SbAlO₃ [No. 8]
functional: OFR2
effective mass of electrons: 0.41 m₀

C₇H₅NO₅ [No. 2], (100) biaxial strain, ε = +1.6%
functional: HSE06+D3
cell volume per atom: 10.0 A^3/atom
experiment: unstrained C7H5NO5 (P-1): volume = 10.21 Å³/atom (298 K, diffraction)

Ga₂AlP₃ [No. 8], at 2 GPa
functional: GGA-PBEsol
remark: doubtful
effective mass of electrons: 0.28 m₀

Ni5Pd [P4/mmm], spins ferromagnetic
functional: r2SCAN+rVV10
formation energy per atom: 0.04 eV atom⁻¹

Cu₃SbTe₄ [No. 121], (001) biaxial strain, ε = +2%
functional: PET-OMat-S (machine-learned potential)
cell volume per atom: 28.8 A^3/atom

Ti4GaC2O [P-6m2]
functional: MACE-MPA-0 (machine-learned potential)
modulus of rigidity (Hill average): 87.34 GPa
isotropic Young's modulus in the Voigt–Reuss–Hill (VRH) scheme: 219.9 GPa
elastic stiffness c11: 293.1 GPa
elastic stiffness c12: 85.70 GPa
elastic stiffness c13: 80.84 GPa
elastic stiffness c33: 286.3 GPa

bcc Sn [Im-3m]
functional: r²SCAN
a: 3.777 Å
crystal density: 7.319 g cm⁻³
mean NN distance: 3.271 Å
experiment: Sn (I41/amd): density = 7.2984 g/cm³ (293 K)

cesium uranyl chloride [No. 12], (001) biaxial strain, ε = +2.25%
functional: r2SCAN+D4
cell volume per atom: 29.8 A^3/atom
experiment: unstrained Cs2UO2Cl4 (C2/m): volume = 29.24 Å³/atom (diffraction)